compound	space group	system	theory	remark	highest zone-center phonon frequency [cm-1]	experimental value
Mg2SnGeO6	R3	-	rigid-ion Morse (force field)	without LO-TO splitting	805	-
GeSn5N8	Pm	-	DFT (PBEsol)	without LO-TO splitting	807	-
Al3P2As	P3m1	-	DFT (PBE)	without LO-TO splitting	455	-
A15 V3Pb	-	-	r2SCAN meta-GGA	without LO-TO splitting	238	-
MoReS4	-	2D form, in-plane strain: -1.6%, biaxial	DFT (PBE)	without LO-TO splitting	403	-
GeSi2	I-4m2	+1% biaxial strain in the (001) plane, other dimensions held	DFT (PBEsol)	without LO-TO splitting	467	-
AgBiPCl	-	2D form	DFT-LDA	without LO-TO splitting	312	-
SiGe	P21/m	+2.4% biaxial strain in the (001) plane, other dimensions held	CHGNet 0.3.0 (machine-learned potential)	without LO-TO splitting	366	Si0.5Ge0.5 (diamond-type random alloy, Fd-3m): highest zone-centre phonon = 490 cm⁻¹ (film, 300 K, Raman scattering)